compound & space group & system & theory & remark & volume per atom [Å³ per atom] & experiment \\
\hline
monoclinic NbW2S4Te2 & Cm, monoclinic & pressure: 1.5 GPa & optB88-vdW & - & 21 & - \\
La6N2Se3S & C2 & - & HSE06 & - & 24 & - \\
NbW4Mo & C2/m & -1.5% uniaxial strain along [010] & HSE06 & - & 16 & - \\
SrCaLa2Pd4As4 & C2/m & - & BEEF-vdW & - & 23 & - \\
Ba4Mg2PtAuSn4 & Imm2 & - & HSE12s & - & 33 & - \\
orthorhombic In2Ga3AsSb4 & Imm2, orthorhombic & - & PBEsol & - & 30 & - \\
CuAlSSe & I212121 & - & Hartree-Fock & - & 23 & - \\
tetragonal Mg2NF & I41/amd, tetragonal & - & PET-OMat-S (machine-learned potential) & - & 11 & volume 11.00 Å³/atom (diffraction) \\
GeSi3 & P-6m2 & - & r²SCAN & - & 21 & - \\
delafossite CuInO2 & R-3m, rhombohedral & uniaxial [11-20] strain of -1.5% & HSE06 & - & 14 & unstrained CuInO2 (R-3m): volume 13.60 Å³/atom (diffraction) \\
tetragonal K2Na2OSe & P4mm, tetragonal & biaxially strained by +1.6% in the (100) plane & LDA & - & 21 & - \\
GaAlN2 & P4/mmm & +1% biaxial strain in the (100) plane & PBEsol & - & 9 & - \\
LuCoIrGe2 & I-4m2 & - & r²SCAN & - & 16 & - \\
tetragonal Ca2MgNP & P4/mmm, tetragonal & - & r²SCAN & - & 19 & - \\
orthorhombic Au4PdSn3 & Pmm2, orthorhombic & - & PET-MAD-S 1.6 (machine-learned potential) & - & 22 & - \\
orthorhombic Mg3CdO4 & Pmmm, orthorhombic & - & LDA & - & 10 & - \\
tetragonal HfPdNi2Ge2 & P4mm, tetragonal & biaxially strained by +3% in the (001) plane & LDA & - & 14 & - \\
trigonal Ti3S2Se4 & P-3m1, trigonal & - & r2SCAN+rVV10 & - & 21 & - \\
monoclinic Sr2MnZnO2S2 & Cm, monoclinic & - & HSE06 & - & 20 & - \\
Al2BP3 & Imm2 & +1.5% biaxial strain in the (001) plane & r²SCAN & - & 18 & - \\
tetragonal MnFe7N2 & I4/mmm, tetragonal & - & r²SCAN & not the ground state; doubtful: two programs disagree under PBEsol & 11 & - \\
tetragonal Ti2Pt2Cu2InAl & P-4m2, tetragonal & - & MACE-MPA-0 (machine-learned potential) & - & 15 & - \\
orthorhombic Sr2AgGa & Amm2, orthorhombic & - & MACE-MPA-0 (machine-learned potential) & doubtful: it relaxed to a cell whose proportions differ from the given one's by over 8% & 32 & - \\
orthorhombic PtCu2Al4 & Cmmm, orthorhombic & - & OFR2 & - & 14 & - \\
hexagonal SrAlGa4 & P6/mmm, hexagonal & - & r²SCAN & - & 20 & - \\
CaS3 & Aea2 & -0.75% biaxial strain in the (001) plane & PET-OMAD-S (machine-learned potential) & - & 21 & - \\
tetragonal Mg2AgAlS4 & I-42m, tetragonal & - & LDA & - & 21 & - \\
B20 MnSi & - & - & HSE06 & doubtful & 13 & volume 11.82 Å³/atom (diffraction) \\
tetragonal K2MgGeTe4 & I-42m, tetragonal & - & PBEsol & - & 32 & - \\
Mg2Hg2Zn3Te7 & R3m & - & PET-OMat-S (machine-learned potential) & - & 33 & - \\
AgAu2Al & Cm & - & r²SCAN & - & 17 & - \\
trigonal Zn2GaAl2 & P-3m1, trigonal & - & r²SCAN & - & 17 & - \\